Simulation summary

Within LDA, Bi2Se5 (space group C2/m) is found to have a calculated band gap Eg of 0.3 eV.
Within HSE06, tetragonal TaMo₂B₂ (space group P4/mbm, #127) is found to have a calculated band gap Eg of 0.0 eV.
Within HSE06, tetragonal barium tungsten oxide (-1% equibiaxial strain in (100)) is found to have a calculated band gap Eg of 6.3 eV.
Within HSE06, tetragonal AgAlSiO₄ (space group I4̄, #82) is found to have a calculated band gap Eg of 3.9 eV.
pyrite-type zinc dioxide was studied in PBEsol, where its calculated band gap Eg equals 2.2 eV. Experimentally, ZnO2 (Pa-3) has a band gap of 4.5 eV (nanostructure, optical measurement).
Within DD-r2SCANH, hexagonal RbGaAsH (space group P6₃mc, #186) (with the lattice vectors of RbAlAsH) is found to have a calculated band gap Eg of 1.9 eV.
Within HSEsol, monoclinic Ca₅B₃O₉F (space group Cm, #8) (+4.5% shear, axes [100] and [010]) is found to have a calculated band gap Eg of 5.9 eV.
tetragonal ordered Cd₀.₄Zn₀.₆Se (space group I4̄m2, #119) was studied in PBEsol, where its calculated band gap Eg equals 0.8 eV.
rhombohedral CoIn₂TiO₆ (space group R3, #146) (+2.25% equibiaxial strain in (0001), other strain components zero) was studied in HSE06, where its calculated band gap Eg equals 2.9 eV.
triclinic FeVSb₂O₈F₂ (space group P1̄, #2) was studied in PBEsol, where its calculated band gap Eg equals 0.0 eV.
Within HSE06, orthorhombic MnPt₅ (space group Amm2, #38) is found to have a calculated band gap Eg of 0.0 eV.
Within M06-HF, monoclinic La₂NTeF (space group C2/m, #12) is found to have a calculated band gap Eg of 7.2 eV.
Within GLLB-SC, rhombohedral rubidium dibromoiodate (space group R3̄m, #166) ([0001] axis strained by +2.4%, remaining dimensions unchanged) is found to have a calculated band gap Eg of 3.7 eV.
rhombohedral ordered Hf₀.₇₅Ti₀.₂₅O₂ (space group R3̄m, #166) was studied in HSE06, where its calculated band gap Eg equals 3.5 eV.
rhombohedral YAgO₃ (space group R3̄c, #167) (with the lattice vectors of YCuO₃) was studied in r2SCAN+rVV10, where its calculated band gap Eg equals 0.0 eV.
Within CAM-B3LYP, stannite-type Cu₂CdGeTe₄ (+4.5% shear, axes [110] and [001]) is found to have a calculated band gap Eg of 2.8 eV.
hexagonal Zr₃PtPdNiAl₃ (space group P6̄, #174) was studied in HSE06, where its calculated band gap Eg equals 0.0 eV.
monoclinic CuHg₂GaS₄ (space group C2, #5) was studied in r2SCAN, where its calculated band gap Eg equals 0.2 eV.
Within WC, tetragonal SrFeHgGa₂ (space group P4/mmm, #123) (remark: not the ground state; doubtful) is found to have a calculated band gap Eg of 0.0 eV.
rhombohedral Sr₂MnGa₂O₆ (space group R3̄m, #166) (P = 5 GPa) was studied in HSE06, where its calculated band gap Eg equals 0.5 eV.
C4H8I4Sn (space group P-421c) (at 3 GPa) was studied in DD-RSH-CAM, where its calculated band gap Eg equals 5.1 eV.
Pb3Zn2S2Te3 (space group Imm2) (on the lattice of Cd3Zn2S2Te3) was studied in HISS, where its calculated band gap Eg equals 0.5 eV.
Within MVS, hexagonal niobium(IV) selenide (space group P6₃/mmc, #194) (-1.5% strain applied along the [11̄00] axis) is found to have a calculated band gap Eg of 0.0 eV. In the lab, unstrained NbSe2 (P-6m2) shows a band gap of 0 eV (a metal, no gap).
tetragonal Mn₃Co₄Pd (space group P4̄m2, #115) was studied in MVS, where its calculated band gap Eg equals 0.0 eV.
Within HSE06, tetragonal V₄Co₅Bi₅ (space group I4̄, #82) is found to have a calculated band gap Eg of 1.2 eV.
Within HISS+SOC, tetragonal YFeIrSi₂ (space group I4̄m2, #119) is found to have a calculated band gap Eg of 0.0 eV.
monoclinic Ta₂W₅ (space group C2/m, #12) (+3% equibiaxial strain in (001)) was studied in PBEsol, where its calculated band gap Eg equals 0.0 eV.
monoclinic Si₂GeO₆ (space group C2, #5) was studied in AM05, where its calculated band gap Eg equals 4.8 eV.
Within DD-PBE0, triclinic C₆H₁₂O₆Re₂S₂ (space group P1̄, #2) (P = 4 GPa) is found to have a calculated band gap Eg of 3.9 eV.
Within HSE06+D3, triclinic C₁₀H₄Cl₂N₂S (space group P1̄, #2) is found to have a calculated band gap Eg of 2.4 eV.
trigonal PbGeS₃ (space group P3̄1m, #162) was studied in HSE06, where its calculated band gap Eg equals 0.0 eV. Measurements on PbGeS3 (monoclinic, P21/c) find a band gap of 2.4 eV.
tetragonal Fe₆Mn₃PdNi₂ (space group P4/mmm, #123) was studied in PBEsol (remark: doubtful), where its calculated band gap Eg equals 0.0 eV.